Simulation summary

Compound, Symmetry, Theory, Remark, Theoretical energy gap [eV], experimental value
GdCa2O3, P-3m1, HSE06, -, 0.00, -
triuranium octaoxide (U3O8), Cmmm, r2SCAN+U, -, 1.32, "U3O8 (Amm2): band gap 1.89 eV (film, UV-vis spectroscopy)"
Zr3MgN4, I4/mmm, HSE06, -, 0.00, -
C4H8N2O2, Pbca, HSE06, -, 6.04, -
YRuO4, P21/c, r2SCAN, -, 0.80, -
K2NiCO7P, P2_1/m, HSE06, -, 1.48, -
Pt4Ni3, R3, HSE06, -, 0.00, -
Ba2P2O7, P1, HSE06, -, 7.22, -
Sn3ZnSr, I4mm, r2SCAN, -, 0.00, -
BaPdSi2, Pmmn, r2SCAN, -, 0.00, -
AuFr, Pm-3m, r2SCAN, -, 1.26, -
Sc3OS, Cmcm, HSE06, -, 0.00, -
Hf2MgS4, C2/m, HSE06, -, 0.00, -
ThBrF3, Pnma, HSE06, -, 5.10, -
C11H5AuCl2F5N, P-1, HSE06, -, 3.47, -
NiAgF6, P2_1/c, HSE06, -, 1.80, -
K3PrTb2Se6, C2/m, HSE06, 4f levels left out, 2.66, -
PbPuO5, C2/c, HSE06, -, 1.89, -
EuMg5As4, P-3m1, HSE06, -, 1.08, -
LiCuNb2O6, R3, HSE06, -, 2.40, -
PaSrNaO4, Imma, HSE06, -, 5.18, -
Pd3CaSi2, P6/mmm, HSE06, -, 0.00, -
In2Ni9Mo, P4/mmm, r2SCAN, -, 0.00, -
MnCo3Li2O8, C2/m, r2SCAN+U, -, 1.34, -